DFT results

Calculations on SnHfS₃ (space group Pnma) (-1% strain applied along the [010] axis) with PBEsol yield a cell volume per atom of 22.8 Å3/atom. When unstrained SnHfS3 (Pnma) is measured, the volume is 23.42 Å³/atom (diffraction).
With MACE-MPA-0 (machine-learned potential), we obtain for KScHf2O6 (space group Amm2) a cell volume per atom of 14.1 Å3/atom.
Calculations on ordered Hf₀.₅Zr₀.₅O₂ (space group P2₁/m) (biaxially strained by +1.2% in the (010) plane) with PET-OMat-S (machine-learned potential) yield a cell volume per atom of 11.6 Å3/atom.
Calculations on NiAl₇ (space group P6̄m2) with PET-OMat-S (machine-learned potential) yield a cell volume per atom of 15.5 Å3/atom.